* V2O2ClBr in Pmm2, sheet, 2 layers: LDA+U largest atomic spin magnetic moment 1.864 μB
* strontium titanate in P6_3/mmc, neutral vacancy on the strontium sublattice (9-fold site), 30-atom cell: r2SCAN meta-GGA largest atomic spin magnetic moment 0.303 μB
* CrOCl, sheet: vdW-DF-C09 largest atomic spin magnetic moment 2.756 μB
* manganese selenide in R-3m: DFT (PBEsol) largest atomic spin magnetic moment 3.975 μB
* NbRu2TiO8 in Cmmm, neutral vacancy on the oxygen sublattice (next to 1 Nb, 1 Ru and 1 Ti), 24-atom cell: r2SCAN meta-GGA (remark: doubtful) largest atomic spin magnetic moment 1.468 μB
* Ru2Ba3KO9 in P6_3/mmc: r2SCAN meta-GGA largest atomic spin magnetic moment 1.177 μB
* GeSiN2O in Cm, neutral Ge vacancy, 30-atom cell: DFT (PBEsol) (remark: doubtful) largest atomic spin magnetic moment 0.405 μB
* nickel gallium sulfide in P-3m1, 2D sheet, 2 layers: PBE+D2 (remark: not the ground state) largest atomic spin magnetic moment 0.244 μB
* Cs2Mn3S4 in Ibam: r2SCAN meta-GGA (remark: not the ground state) largest atomic spin magnetic moment 4.389 μB
* Bi2MnTe4 in R-3m: HSE06 hybrid DFT largest atomic spin magnetic moment 4.447 μB [observed: ordered moment = 4.04 μB (for Mn, 10 K, neutron powder diffraction)]
* EuCd2As2 in P-3m1: r2SCAN meta-GGA largest atomic spin magnetic moment 6.834 μB
* (0 0 1) rutile manganese(II) fluoride surface in P4_2/mnm, 5.0 Å film: DFT (PBEsol) (remark: not the ground state; doubtful: differences from other cells or methods may come from unequal k-meshes, smearings or other settings) largest atomic spin magnetic moment 3.964 μB
* CdCl2-type cobalt chloride, 2D sheet, 2 layers: DFT-LDA largest atomic spin magnetic moment 2.406 μB
* zirconia in Ccce, nitrogen substitutional on oxygen, under -3.6% of biaxial strain in the (110) plane, 1 in 16: DFT (PBE) (remark: doubtful) largest atomic spin magnetic moment 0.223 μB
* LuCrO3 in Pnma, (100) surface, 5.5 Å film: DFT (PBEsol) (remark: not the ground state) largest atomic spin magnetic moment 2.185 μB
* H2CoO2 in C2/m: rVV10 largest atomic spin magnetic moment 2.491 μB